First-principles data

Formula; Space group; System; experiment; Functional; Result
Sr₂MnO₄; No. 139; [100], [001] shear strain component = +3.38%; -; DFT (LDA); magnetic moment 0.00 μB per atom
epsilon-dititanium nitride; No. 136; (001) biaxial strain, ε = -0.5%; unstrained Ti2N (P42/mnm): volume = 12.37 Å³/atom (diffraction); GFN1-xTB (tight binding); atomic volume 12.3 A^3/atom
AuAgIn; No. 160; -; -; PET-OMAD-S (machine-learned potential); atomic volume 18.7 A^3/atom
tetragonal CsAuI₃; -; -; band gap = 1.06 eV (powder, optical absorption edge); HSE06@PBE; theoretical Eg (direct) 1.211 eV
ZrSiC₂; No. 156; -; -; DFT-PBEsol; electron effective mass 3.35 m_0
Al₄P₃As; No. 38; -; -; DFT-PBE; hole conductivity effective mass (directional harmonic mean) 0.307 m_0
thallium indium disulfide-II; -; -; a = 3.83, c = 22.23 Å (α-NaFeO2 type, normal conditions, quenched high-pressure phase); DFT-PBEsol; "lattice constant a 3.845 Å; c-axis lattice parameter 21.97 Å; mass density 6.791 g/cm3; mean NN distance 2.769 Å"
Ti₃CoPd₂Ge₃; No. 38; [010], [001] shear strain component = +1.5%; -; DFT-PBE; "density of states within about 0.2 eV of the Fermi energy 0.778 states/eV per atom; total energy per atom referenced to zero strain 0.753 meV atom⁻¹; shear stress component 1.063 GPa"
B2NSb; P-6m2; -; -; DFT (LDA); formation energy from the elements 1.53 eV per atom
Au₆GaAlH₁₂; No. 166; -; -; rev-vdW-DF2; "lattice constant a 6.890 Å; c-axis lattice parameter 20.57 Å; mass density 7.603 g/cm3; mean NN distance 1.855 Å; shortest center-to-vertex distance in the Ga coordination polyhedron 2.360 Å; d_max from Ga to its first coordination shell 2.730 Å"
SnSiO₄; No. 51; using the GeSiO₄ cell parameters; -; PBE0@PBE; theoretical band-gap energy 6.41 eV
Mg2Ag3Zn; R-3m; -; -; DFT (LDA); density of states within about 0.2 eV of the Fermi energy 0.361 states/eV per atom
WSTe; -; atomically thin sheet, -1% in-plane biaxial strain; -; DFT-PBE; theoretical band-gap energy 1.33 eV
Hg₃S₂Se; No. 44; -; -; Stillinger-Weber (force field); atomic volume 26.1 A^3/atom
BeVMn; No. 40; (001) biaxial strain, ε = +0.5%; -; DFT-PBEsol; "d_max from Mn to its first coordination shell 2.668 Å; out-of-plane strain normal to (001) -0.365 %"
Na₂PtH₄; No. 139; -; -; DFT-PBE; electron effective mass 0.51 m_0